Within r2SCAN, a neutral Zn vacancy in Cs2ZnTe2 in Ibam (Zn-rich) is found to have a defect formation energy of 2.55 eV.
In the lab, Ca1 O3 Sn1 (orthorhombic perovskite) shows a band gap of 4.4 eV. Ca1 O3 Sn1 in C2/m, #12 was studied in HSE06, where its calculated Eg equals 4.34 eV.
As measured, Zr3N4 (Pnma) has a Young's modulus of 171.5 GPa (film, mean of five paired hardness and modulus readings). o-Zr3N4 was studied in r2SCAN, where its rigidity modulus equals 97 GPa and its Young's modulus of elasticity equals 250 GPa.
the (010) Pd4 Si2 Y1 surface in Pnma, #62 was studied in r2SCAN, where its γ_surf equals 1.37 J/m².
Within r2SCAN+rVV10, Ba2BiInS5 in Cmc21 is found to have a lowest formation energy of an AB + BA antisite defect pair of 0.76 eV.
Within r2SCAN, the (010) Li2 S4 Sn1 Zn1 surface in Pc, #7 is found to have a γ_surf of 0.36 J/m².
Ge1 Pd1 Y1 in Imm2, #44 was studied in r2SCAN, where its incompressibility equals 108 GPa.
As measured, SrSiO3 (C2/c) has a volume of 14.92 Å³/atom (293 K, diffraction). Within HSE06, α-SrSiO3 in C2/c, #15 is found to have an atomic volume of 15.0 A^3/atom.